Computed values

Formula, Space group, System, Method, Remark, Theoretical bandgap [eV], measured
Cs2TlInTe2, Pm, 2 + 2 superlattice, HSE06 hybrid DFT, -, 1.66, -
Na2AlI3, Immm, -, HSE06 hybrid DFT, -, 2.45, -
Cs2PdH3Cl, Amm2, -, DFT (PBEsol), -, 2.24, -
CaB2HfO6, R-3c, -1.2% biaxial strain in the (0001) plane, HSE06 hybrid DFT, -, 6.98, -
Pd2Si, P4/nmm, -, HISS, -, 0.00, "Pd2Si (P-62m): band gap = 0 eV (a metal, no gap)"
InAlGa2TeSe3, Cm, -, B1WC, -, 1.44, -
BeOsPb, I4mm, -, LAK, -, 0.00, -
WRu, P4_2/mmc, -, HSE06 hybrid DFT, -, 0.00, "WRu (phase not stated): band gap = 0 eV (a metal, no gap)"
ScZrZn4Ga2, P-6m2, -, r2SCAN meta-GGA, -, 0.00, -
ScInS2, R-3m, -, AM05, -, 0.36, -
CaCu4In, F-43m, +0.75% uniaxial strain along [001], HSE03, -, 0.00, -
Li7TaO6, R3, -2.25% biaxial strain in the (11-20) plane, r2SCAN meta-GGA, -, 5.02, -
ordered GaP0.2Sb0.8, Imm2, -, MS-PBEl, doubtful: the gap is so narrow that the bands may be crossed or inverted, 0.12, -
In3SbTe2, Immm, at 0.5 GPa, HISS+SOC, -, 0.00, -
VCo, Pm-3m, -, SCAN, -, 0.00, -
Fe2Se3, R-3c, -, HSE06 hybrid DFT, doubtful, 0.42, -
Ta4Hf3NbC4, P1, -, HSE06 hybrid DFT, -, 0.00, -
MnFePtAl, F-43m, -, HSE06 hybrid DFT, -, 0.00, -
ordered Rb0.75K0.25H, Pm-3m, -, r2SCAN+D3(BJ), -, 2.98, -
Lu2Si2O7, C2/m, -, vdW-DF-C09, -, 4.63, "optical gap = 7.15 eV (10 K, exciton peak in synchrotron VUV luminescence excitation)"
ordered Be2ZnS1.5Se1.5, P3m1, -, HSE06 hybrid DFT, -, 3.15, -
AgTi4, I4/mmm, +1.5% shear strain between [100] and [001], DFT (PBEsol), -, 0.00, -
LaAgAlSi2, I4mm, -, HSE06 hybrid DFT, -, 0.00, -
ordered SrZn2Al0.5Ga0.5Ge, Amm2, -, HSE06 hybrid DFT, -, 0.00, -
MgZn2O3, I-4m2, at 5 GPa, M06-SX, -, 3.58, "MgZn2O3 (alloy, P63mc): band gap = 3.99 eV (film, optical transmission)"
ordered MoGe0.5Si1.5, C2, -, HSE06 hybrid DFT, -, 0.00, -
ZrNb2W3, P4/mmm, on the lattice of MoNb2W3, HSE06 hybrid DFT, -, 0.00, -
Mg2CdSe2Te, Cmc2_1, -, DD-RSH-CAM+SOC, -, 3.16, -
Ta4AuC2As, P-6m2, -, r2SCAN meta-GGA, -, 0.00, -
ordered Sc3Ta0.5Nb0.5O, Fm-3m, -, HSE12s, -, 0.00, -
GaSb, -, -, HSE06 hybrid DFT, -, 0.80, band gap = 0.7 eV (sphalerite)
Cs3TaS2Se2, Fmm2, -2% biaxial strain in the (001) plane, DD-r2SCANH, -, 4.57, -